Simulation summary

formula & symmetry & system & functional & remark & result & experiment \\
\hline
zircon-type scandium orthovanadate & - & at 6 gigapascals & MACE-MPA-0 (machine-learned potential) & without LO-TO splitting & highest zone-center phonon 932 cm⁻¹ & ScVO4 (I41/amd) at ambient pressure: highest zone-centre phonon = 914.2 cm⁻¹ (powder, Raman) \\
GaAsS₄ & I4̄ & - & r2SCAN+D4 & without LO-TO splitting & highest zone-center phonon 412 cm⁻¹ & - \\
InGaS2 & R3m & - & r2SCAN+D3(BJ) & - & volume 23.9 Å³ per atom & - \\
RbPt2Se3 & R-3m & - & DFT-r2SCAN & - & formation energy -0.76 eV per atom & - \\
W$_{4}$Se$_{5}$Te$_{3}$ & P3m1, #156 & +1% uniaxial deformation along [1-100] & r2SCAN+rVV10 & without LO-TO splitting & highest zone-center phonon 299 cm⁻¹ & - \\
BaCa3Se4 & P63/mmc & - & TASK & - & calculated band gap 3.26 eV & - \\
CrMo3Ru2 & R-3m & -1.2% biaxial strain in the (11-20) plane & MACE-MPA-0 (machine-learned potential) & - & lowest optical phonon at the zone centre (negative if imaginary) 74.16 cm⁻¹ & - \\
VRh$_{3}$ & Pm-3m, #221 & +1.2% uniaxial deformation along [001] & MS1 & - & density of states within about 0.2 eV of the Fermi level 0.488 states/eV per atom; mean Fermi velocity 5.238 10⁵ m/s; energy relative to the unstrained cell 2.179 meV/atom; uniaxial stress, positive in tension 4.359 GPa & - \\
MgZr$_{2}$N & R3m, #160 & - & DFT-r2SCAN & - & phonon-limited resistivity at 300 K 32.3 μΩ cm & - \\
SrLi$_{2}$SiTe$_{4}$ & I-42m, #121 & - & DFT-HSE06 & - & volume 30.0 Å³ per atom & - \\
TiPtPd$_{2}$ & P4/mmm, #123 & - & DFT-r2SCAN & - & formation energy -0.77 eV per atom & - \\
half-Heusler HfPtGe & - & +1.2% uniaxial deformation along [001] & PET-OMAD-S (machine-learned potential) & - & lowest optical phonon at the zone centre (negative if imaginary) 166.5 cm⁻¹; mean lattice thermal conductivity at 300 K 16.62 W/(m K); lattice thermal conductivity across the c axis at 300 K 16.76 W/(m K); lattice thermal conductivity along the c axis at 300 K 16.34 W/(m K); mean lattice thermal conductivity at 300 K with a single isotope of each element 16.99 W/(m K) & - \\